Within DFT (r2SCAN), ErMg2SeS2 (P-3m1) is found to have a shear modulus G of 51 GPa and an E-modulus of 126 GPa.
Hf3V4O16 (P-1) was studied in r2SCAN+U, where its bulk modulus B equals 139 GPa.
Al$_{2}$TiO$_{5}$ (#8) was studied in hybrid DFT (HSE06), where its theoretical E$_{g}$ (direct) equals 5.11 eV, its D$_{calc}$ equals 3.85 g/cm^3 and its energy above the convex hull of competing phases equals 107 meV per atom. Experiment gives Al2TiO5 (phase not stated) a density of 3.67 g/cm³ (298 K, orthorhombic).
Within DFT (r2SCAN), TlCuHfS$_{3}$ (#62) is found to have a lattice thermal conductivity along the most conductive direction at 300 K (BTE, r2SCAN) of 1.78 W m⁻¹ K⁻¹.
Within hybrid DFT (HSE06), TaON (#29) is found to have a theoretical electronic band gap of 3.24 eV. When TaON (P21/c) is measured, the band gap is 2.5 eV.
Within DFT (r2SCAN), Mg$_{2}$TaON$_{2}$ (#194) is found to have a site magnetic moment (max.) of 0.27 μ_B, a magnetization of 0.00 T and a magnetic energy difference ΔE = E$_{other}$ − E$_{FM}$ (lowest-energy other order) of -41 meV per magnetic atom.
Within DFT (r2SCAN), ScTiNi$_{2}$ (#123) is found to have a shear modulus G of 45 GPa and an E-modulus of 122 GPa.
BaLa$_{4}$Si$_{3}$O$_{13}$ (#174) was studied in DFT (r2SCAN), where its bulk modulus B equals 122 GPa.
LaNiGe$_{2}$Si (#107) was studied in DFT (r2SCAN), where its bulk modulus B equals 105 GPa.
Ta$_{2}$W$_{2}$O$_{11}$ (#5) was studied in r2SCAN+U, where its atomic volume equals 13.9 A^3/atom.
Within r2SCAN+rVV10, a (013) slab of Cs$_{2}$CdGeTe$_{4}$ (#70) is found to have a surface formation energy of 0.23 J/m2.
Within HSE06+D3, B$_{2}$F$_{4}$ (#14) is found to have a theoretical E$_{g}$ (direct) of 6.81 eV, a D$_{calc}$ of 1.94 g/cm^3 and an energy above the convex hull of competing phases of 151 meV per atom. When it is measured, the density is 1.92 g/cm³ (monoclinic, calculated from unit cell).
Within a learned potential, harmonic, on a structure that the potential relaxed and DFT didn't, Na2CuTiO4 (C2/m) is found to have a lowest Γ-point optical phonon frequency from a machine-learned potential (negative if imaginary) of -137 cm⁻¹, a highest Γ-point phonon frequency without LO-TO splitting (machine-learning potential) of 643 cm⁻¹, a phonon ω$_{min}$ over cell-doubling q (ML potential, < 0 if imaginary) of -133 cm⁻¹, a largest imaginary phonon frequency from a machine-learning potential (given as negative, 0 if none) of -137 cm⁻¹ and a highest phonon frequency from a machine-learned interatomic potential of 717 cm⁻¹.
Within r2SCAN+rVV10, In3SeS3 (R-3m) is found to have a shear modulus G of 25 GPa and an E-modulus of 66 GPa.
Within r2SCAN+rVV10, a (10-14) slab of SrHfAs$_{2}$ (#166) is found to have a surface formation energy of 0.74 J/m2.
Within Boltzmann equation in r2SCAN, Cs$_{2}$PdC$_{2}$ (#164) (temperature: 300) is found to have an average κ$_{L}$ at 300 K (BTE, r2SCAN) of 4.56 W m⁻¹ K⁻¹, a lattice thermal conductivity along the least conductive direction at 300 K (BTE, r2SCAN) of 1.13 W m⁻¹ K⁻¹, a ratio of maximum to minimum directional lattice thermal conductivity at 300 K from the Boltzmann transport equation with the r2SCAN functional of 10.13 and an average frequency-normalised phonon broadening at 300 K at the r2SCAN level of 3.9 %.
Within DFT (r2SCAN), the (10-13) surface of Y2ZrNb2B10 (P6mm) is found to have a surface formation energy of 2.99 J/m2.
L12 Fe$_{3}$Pt (#221) was studied in G₀W₀@PBEsol, where its electron lifetime at 2 eV (G0W0 on PBEsol) equals 2.0 fs, its electron IMFP at 2 eV from PBEsol-based G0W0 equals 0.7 nm, its electron IMFP at 5 eV from PBEsol-based G0W0 equals 1.1 nm, its hole lifetime at 2 eV (G0W0 on PBEsol) equals 2.2 fs, its PBEsol+G₀W₀ inelastic mean free path (IMFP) of 2 eV holes equals 0.6 nm and its ratio of majority-spin to minority-spin electron inelastic mean free paths at 2 eV (G0W0 on PBEsol) equals 25.5.
Mo$_{3}$AlGe$_{4}$Si (#5) was studied in DFT (r2SCAN), where its D$_{calc}$ equals 7.92 g/cm^3, its energy above the convex hull of competing phases equals 43 meV per atom and its DOS(E$_{F}$) equals 0.33 per eV per atom.
A (311) slab of Ni$_{2}$SiO$_{4}$ spinel was studied in r2SCAN+U, where its surface formation energy equals 1.96 J/m2.
Within hybrid DFT (HSE06), Rb$_{2}$Al$_{4}$SnTe$_{8}$ (#5) is found to have a theoretical electronic band gap of 2.20 eV.
Within DFT (r2SCAN), delta-TaN (Fm-3m) is found to have an atomic volume of 10.6 A^3/atom. Experiment gives TaN (P6/mmm) a volume of 11.28 Å³/atom (diffraction).
Within r2SCAN+rVV10, DySF (#129) (remark: 4f moments left out) is found to have a total magnetic moment per atom of 0.00 Bohr magnetons per atom.
Nd$_{2}$Mn$_{2}$O$_{7}$ (#227) was studied in r2SCAN+U, where its ΔH$_{f}$ equals -2.75 eV atom⁻¹.